NbMo [No. 74] was studied in r2SCAN, where its magnitude of e²qQ/h at the Mo site equals 0.816 MHz and its highest ν<sub>NQR</sub>(Mo) equals 0.244 MHz.

Experimentally, YBiO3 (defective fluorite-type cubic, Fm-3m) has a smallest direct gap of 3.6 eV (film, spectroscopic ellipsometry and optical transmission). Within GW (G₀W₀@r²SCAN), YBiO3 [Pnma] is found to have a computed band gap of 4.42 eV.

YMn₂PN [No. 63] was studied in r2SCAN, where its DOS at the Fermi level equals 0.42 per eV per atom.

Within r2SCAN, Y<sub>6</sub>Ni<sub>2</sub>Sb [No. 71] is found to have a computed band gap including spin-orbit coupling of 0.00 eV.

Within r²SCAN+rVV10, MnTa<sub>2</sub>S<sub>6</sub> [No. 2] is found to have a bulk modulus of 34 GPa.

Within r2SCAN, La<sub>2</sub>Ir<sub>4</sub>InGe<sub>3</sub> [No. 115] is found to have a magnitude of e²qQ/h at the In site of 131 MHz and a highest ν<sub>NQR</sub>(In) of 21.9 MHz.

Within r2SCAN, Zr3NiBi [P21/m] is found to have an electric field gradient (EFG) V<sub>zz</sub> at nickel nuclei of 8.93 ×10²¹ V/m², an electric field gradient asymmetry η at the nickel nucleus of 0.20, a magnitude of e²qQ/h at the Ni site of 35.0 MHz, a highest ν<sub>NQR</sub>(Ni) of 17.6 MHz, an electric field gradient (EFG) V<sub>zz</sub> at bismuth nuclei of 8.57 ×10²¹ V/m² and an electric field gradient asymmetry η at the bismuth nucleus of 0.24.

BaCa3Te4 [P63/mmc] was studied in r²SCAN+rVV10, where its minimum Ca–Te interatomic distance equals 3.19 angstrom and its minimum Ba–Te interatomic distance equals 3.45 angstrom.